Formula	Space group	Case	observed	Functional	Remark	Result
Sc₂V₃O₈ (100) surface	C2/m, no. 12	slab thickness = 9.9 Å	-	DFT-PBEsol	-	γ_surf 1.6 J/m²
ordered InP₀.₃₇₅As₀.₂₅Sb₀.₃₇₅	Cm, no. 8	carbon-for-phosphorus substitution (site 1 of 3), site fraction 1/9	-	DFT-r2SCAN	-	calculated HOMO-LUMO gap 0.000 eV
MgAg2GeO4	I-4	(100) surface, 12.5 Å film	-	DFT-HSE06	doubtful: it includes the strain energy of another functional's geometry	γ_surf 1.0 J/m²
NbIn	I4/mmm, no. 139	neutral niobium vacancy, 24-site supercell, μ_Nb at the Nb-rich limit	-	DFT-r2SCAN	-	ΔEf 1.7 eV
Sr₂Cu	I4/mcm, no. 140	manganese-for-copper substitution, site fraction 1/8	-	DFT (LDA)	-	density of states within about 0.4 eV of the Fermi energy 0.881 states/eV per atom; spin polarisation of the electronic states near the Fermi level -11.58 %; total spin moment ms of the cell 3.717 Bohr magnetons; highest spin moment of any atom 3.784 Bohr magnetons
ordered SnS₁.₂Se₀.₈	Cm, no. 8	chlorine-for-selenium substitution (site 3 of 4), site fraction 1/8	undoped SnS1.2Se0.8 (alloy, P-3m1): band gap 1.71 eV (300 K, piezoreflectance)	HSE06+D3(BJ)	-	calculated widest DOS gap near the Fermi level EF 1.399 eV; calculated HOMO-LUMO gap 0.000 eV
Al₇P₄As₂Sb	R3m, no. 160	neutral phosphorus vacancy (site 3 of 4), 56-atom supercell, elemental reference states	-	DFT-r2SCAN	-	ΔEf 4.4 eV
UPt₃ (10-10) surface	P6₃/mmc, no. 194	slab thickness = 9.8 Å	-	HISS	-	magnetic moment 0.6 Bohr magnetons per atom
CrB-type zirconium monosilicide	-	cadmium-for-zirconium substitution, 12.5% Cd-doped	-	HSEsol	-	density of states within about 0.4 eV of the Fermi energy 0.306 states/eV per atom
ordered CaAgTeI₀.₇₅Cl₀.₂₅	Cm, no. 8	-	-	r²SCAN+D3(BJ)	-	enthalpy of formation -1.3 eV/atom
SnGe₈Si₃	Cm, no. 8	neutral germanium on the silicon site (next to 3 Ge and 1 Si), 24-atom supercell, elemental reference states	-	r²SCAN+SOC	doubtful: it includes the strain energy of another functional's geometry	ΔEf 0.0 eV
MgLaCuZn (110) surface	F-43m, no. 216	slab thickness = 7.3 Å	-	HISS	-	E_vac − EF 3.1 eV